First-principles data

We ran DFT (PBEsol) on LaAgGa2Al in I-4m2 and found that its stiffness matrix element C33 is 153.9 GPa, its stiffness matrix element C44 is 64.77 GPa, its ν (Hill average) is 0.240, its polycrystalline longitudinal sound velocity is 4.816 km s⁻¹, its transverse wave speed cT in a polycrystalline solid is 2.816 km s⁻¹ and its Debye characteristic temperature from elastic data is 343.2 K. When AgCuS (silver copper sulfide) in Cmcm is calculated with HSE06 hybrid DFT, the calculated direct band gap is 1.200 eV. Experiment gives AgCuS (room-temperature orthorhombic (beta), Cmc21) a band gap of 1.25 eV (powder, 300 K, diffuse reflectance). We ran DSH on CsRb3Cl8 in Cm (lattice fixed to that of CsRb3Br8) and found that its calculated band gap is 5.5 eV. When PbGe7 in Pmm2 is calculated with PET-OMat-S (machine-learned potential), the formation enthalpy is 0.1 eV atom⁻¹. We ran DFT (PBEsol) on AlGa3P2Sb2 in C2 and found that its atomic volume is 24 Å³ per atom. When LaPdMnGe2 in F222 is calculated with HISS, the calculated band gap is 0.0 eV. We ran HLE16 on AlPS3 in C2/m and found that its me* is 0.44 m₀. We ran DFT (PBEsol) on LaCoGe in P4/nmm (remark: doubtful: it relaxed to a cell whose proportions differ from the given one's by over 8%) and found that its atomic volume is 20 Å³ per atom. As measured, it has a volume of 20.60 Å³/atom (diffraction). We ran PET-OMat-S (machine-learned potential) on ZnIn4As4S in R3m and found that its compression modulus is 49 GPa. We ran r²SCAN+D3(BJ)-ATM on NaHfZrN3 in C2/m (remark: doubtful) and found that its directionally averaged hole effective mass (harmonic mean) is 0.492 m₀. We ran vdW-DF2 on Ba3SrPt4Ni4 in Pmm2 and found that its formation enthalpy is -0.6 eV atom⁻¹. We ran r2SCAN meta-GGA on La2RhNiB2N2 in P-4m2 and found that its electron-phonon resistivity at 300 K is 23 μΩ·cm.